compound & symmetry & system & observed & functional & theoretical bandgap energy [eV] \\
\hline
Ag2HgSnTe4 & Pmm2, orthorhombic & - & - & HSE06 hybrid DFT & 0.00 \\
HfGeN$_{2}$O & Cc & - & - & GW (G₀W₀@r2SCAN) & 4.91 \\
O1-NiO2 & P-3m1 & -0.8% uniaxial strain along [1-100] & - & MGGAC & 1.75 \\
Ca$_{2}$V$_{3}$O$_{8}$ & C2/m & - & - & HISS & 3.73 \\
Mg$_{3}$Hg$_{4}$Se$_{2}$Te$_{5}$ & R3m & using the Cd$_{3}$Hg$_{4}$Se$_{2}$Te$_{5}$ cell parameters & - & EV93 & 0.22 \\
NbRu3 & I4/mmm & -2.4% uniaxial strain along [001] & unstrained NbRu3 (phase not stated): band gap = 0 eV (a metal, no gap) & r2SCAN meta-GGA & 0.00 \\
InAlO$_{3}$ & R3c & biaxially strained by -0.5% in the (0001) plane & - & r2SCAN meta-GGA & 3.19 \\
stannite Cu$_{2}$ZnGeSe$_{4}$ & - & biaxially strained by +2.25% in the (110) plane & unstrained Cu2ZnGeSe4 (I-4): band gap = 1.38 eV (powder, diffuse reflectance) & HSE06 hybrid DFT & 0.72 \\
Y4Hf3 & I4/mmm & +3% biaxial strain in the (001) plane, other dimensions held & - & HSE06 hybrid DFT & 0.00 \\
FeCoNi6 & Cmcm & +1% biaxial strain in the (010) plane, other dimensions held & - & HSE06 hybrid DFT & 0.00 \\
Mg$_{2}$HgO$_{3}$ & P2/m & - & - & HSE06 hybrid DFT & 0.93 \\
Mo3SSe5 & Cm & +1.5% biaxial strain in the (001) plane & - & HSE06+D3(BJ) & 1.44 \\
Pd$_{2}$SbTe$_{3}$ & P$\bar{3}$m1 & - & - & HISS & 0.00 \\
ZrTe$_{2}$ & R$\bar{3}$m & - & - & vdW-DF3-opt1 & 0.00 \\
ScMnPd$_{2}$ & P4/mmm & - & - & PBEsol+SOC & 0.00 \\
SrMg$_{2}$Ta$_{2}$O$_{8}$ & R3m & using the SrMg$_{2}$V$_{2}$O$_{8}$ cell parameters & - & HSE06 hybrid DFT & 4.96 \\